DFT results

When LaO6RbV2 (space group Fm-3m, cubic) is calculated with rSCAN, the electronic density of states near the Fermi level (within about 0.2 eV) is 0.340 states/eV per atom.

We ran LDA+SOC on H6PdRb2 (space group Fm-3m, cubic) (under biaxial strain of +1% in the (001) plane, other dimensions fixed) and found that its strain energy is 0.396 meV atom⁻¹ and its average in-plane stress (tensile positive) is 0.395 GPa.

We ran r²SCAN on Sc6As4TeS (space group C2/m) and found that its electronic density of states near the Fermi level (within about 0.4 eV) is 0.347 states/eV per atom.

When Co4Fe3Pd (space group Pm, monoclinic) (-0.75% biaxial strain parallel to (001)) is calculated with GGA-PBEsol, the atomic volume is 11 Å^3/atom.

We ran HSE on Ni2Si2TiZr (space group P-4m2, tetragonal) and found that its atomic volume is 15 Å^3/atom.

We ran MS-PBEl on Ir2W3Zr3 (space group Pmm2, orthorhombic) (with the lattice vectors of Zr3Nb3Ir2) and found that its electronic density of states near the Fermi level (within about 0.2 eV) is 0.713 states/eV per atom.

We ran GGA-PBEsol on As2Ba4NPZn2 (space group Pm, monoclinic) and found that its directionally averaged hole effective mass (harmonic mean) is 0.251 m_e.

We ran vdW-DF on LiO6ScSn2 (space group R3, rhombohedral) (remark: doubtful) and found that its directionally averaged hole effective mass (harmonic mean) is 5.271 m_e.

We ran r²SCAN on HfCrPd6 (space group P4/mmm) and found that its heat of formation is -0.5 eV per atom.

When ordered Cd0.2Zn0.8Se (space group I4/mmm, tetragonal) is calculated with LDA, the calculated bandgap energy is 0.0 eV. Experimentally, Cd0.2Zn0.8Se (alloy, zincblende, F-43m) has a band gap of 2.37 eV (film, 300 K, spectroscopic ellipsometry).

When Br6CsOs (space group R-3m, rhombohedral) (1 GPa) is calculated with BLYP, the atomic volume is 37 Å^3/atom.

We ran r²SCAN on CIn2Zr2 (space group R-3m, rhombohedral) and found that its electronic density of states near the Fermi level (within about 0.2 eV) is 0.395 states/eV per atom.

We ran r²SCAN on RuRhCo2Al4 (space group I4/mmm) (-1.5% biaxial strain in the (001) plane) and found that its atomic volume is 12 Å^3/atom.

We ran GFN1-xTB (tight binding) on ordered Ga0.8Al0.2P (space group R3m, rhombohedral) and found that its atomic volume is 22 Å^3/atom.

We ran rev-vdW-DF2 on CuS2C2O6H6 (space group P-1, triclinic) (remark: doubtful) and found that its electron effective mass is 3.77 m_e.

When BaGeO8S2 (space group R-3m, rhombohedral) is calculated with TASK, the calculated min. direct gap is 5.116 eV.

We ran LDA on AsRb3S4 (space group I-43m, cubic) and found that its electron effective mass is 0.70 m_e.

We ran HSE12s+SOC on Ti3Pd5 (space group P4/mmm) (at 15 GPa) and found that its calculated bandgap energy is 0.0 eV.

We ran GGA-PBEsol on TaNbW2 (space group Pmmm) (+1.5% biaxial strain in the (001) plane) and found that its atomic volume is 17 Å^3/atom.

When Br2Ca3Fe2O5 (space group I4/mmm, tetragonal) (-4.5% biaxial strain parallel to (001)) is calculated with r2SCAN+D3(BJ), the electronic density of states near the Fermi level (within about 0.4 eV) is 0.221 states/eV per atom, the near-E_F spin polarization is -53.09 %, the max. atomic spin moment m_s is 3.612 μB, the strain energy is 41.21 meV atom⁻¹ and the average in-plane stress (tensile positive) is -11.00 GPa.

We ran r²SCAN on Ni3Zn2Sn (space group P-3m1) (+1.2% shear strain between [11-20] and [0001]) and found that its calculated bandgap energy is 0.0 eV.

When ZrNbF6 (space group Fm-3m) is calculated with r²SCAN (remark: doubtful), the mean nearest-neighbor separation is 2.069 Å and the average nearest-neighbor distance at the 6-coordinate Zr site is 2.066 Å.

We ran HSE12s on Al5HfNi2 (space group I4/mmm, tetragonal) (-3% biaxial strain parallel to (001)) and found that its electronic density of states near the Fermi level (within about 0.2 eV) is 0.203 states/eV per atom.

We ran optB88-vdW on Hf4S5Se2Te (space group Cm, monoclinic) and found that its atomic volume is 24 Å^3/atom.

When Ag2Al3Zn3 (space group R32, rhombohedral) is calculated with HSE, the atomic volume is 16 Å^3/atom.

We ran GGA-PBEsol on LiRhSe2 (space group P-3m1, trigonal) and found that its atomic volume is 17 Å^3/atom.

When Na2IrF6 (space group P-31m) is calculated with r²SCAN, the atomic volume is 13 Å^3/atom.

We ran LDA on AgIr2Zn5 (space group I4/mmm, tetragonal) (+1% [100] uniaxial strain, lateral dimensions fixed) and found that its electronic density of states near the Fermi level (within about 0.2 eV) is 0.408 states/eV per atom.

We ran evGW0@r2SCAN on O6SnSrTi2 (space group R3, rhombohedral) (with the lattice vectors of SrSnHf2O6) and found that its calculated min. direct gap is 3.692 eV.

We ran GGA-PBEsol on AuMgSc (space group P-62m, hexagonal) and found that its heat of formation is -0.6 eV per atom.

When CoMnNi2 (space group Pmmm, orthorhombic) (under biaxial strain of +1.5% in the (001) plane, other dimensions fixed) is calculated with MEAM (force field), the strain energy is 6.472 meV atom⁻¹ and the average in-plane stress (tensile positive) is 5.886 GPa.

We ran r2SCAN+D3(BJ) on CaMgP4Sn2 (space group I-4, tetragonal) and found that its calculated bandgap energy is 1.6 eV.